crystal, symmetry, case, method, result, expt.
brookite TiO2, -, +0.75% uniaxial strain along [100], r²SCAN, cell parameter a 5.188 angstrom; b 9.165 angstrom; unit-cell edge length c 5.449 angstrom; crystal density 4.095 g/cm3; mean nearest-neighbour distance 1.892 angstrom; minimum first-shell distance around O 1.873 angstrom, "TiO2 (Pbca): a = 5.138 Å (single crystal, 298 K, single-crystal X-ray diffraction, on the paper's own axes); unstrained TiO2 (brookite, Pbca): density = 4.14 g/cm³"
CrNi3S4, P-43m, -, GGA-PBEsol, K0 64 GPa, -
La3Pt2Ge2, Immm, on the lattice of La3Ni2Ge2, r²SCAN, calculated band-gap energy 0.00 eV, -
AuTaS3, Cmcm, at 16 GPa, HSE, calculated band-gap energy 0.00 eV, -
C2N4O4Se3, C2/c, on the lattice of C2N4O4S3, PBEsol+D3, calculated band-gap energy 1.25 eV, -
RuRhNiIr, Cmm2, -, r²SCAN, volume 13.5 Å3/atom, -
Ba2FeNbO6, P4/mmm, P4/mmm order with 67% unlike pairs, GGA-PBEsol, density of electronic states g(E) within roughly 0.4 eV on either side of the Fermi level 0.221 states/eV per atom; spin polarization near the Fermi level -44.92 %; highest spin moment of any atom 3.561 Bohr magnetons; E − E(Fm-3m ordering) 6.894 meV atom⁻¹, -
K2CaTiSe4, P-1, P-1 order, PET-OMat-S (machine-learned potential), G_Hill 20.71 GPa; aggregate Young's modulus Y (VRH) 51.59 GPa; largest normal-mode wavenumber at the simulation cell's Brillouin-zone center 256.7 1/cm; E − E(P2/m ordering) -23.69 meV atom⁻¹; polycrystalline Poisson's ratio ν (Hill average) 0.246; longitudinal sound velocity vl (polycrystalline) 4.101 km s⁻¹, -
Hf6CoGa2, P-62m, at 8 GPa, r²SCAN, volume 17.9 Å3/atom, -
BaSrCo4P8, P4/mmm, at 6 GPa, GGA-PBEsol, density of electronic states g(E) within roughly 0.4 eV on either side of the Fermi level 0.545 states/eV per atom, -
CaCo3CuB, P6/mmm, -1.5% biaxial strain in the (0001) plane, r²SCAN, density of electronic states g(E) within roughly 0.4 eV on either side of the Fermi level 0.745 states/eV per atom; spin polarization near the Fermi level -58.65 %; highest spin moment of any atom 1.067 Bohr magnetons, -
MnNi5, Cmmm, -, PET-OMat-S (machine-learned potential), volume 11.1 Å3/atom, -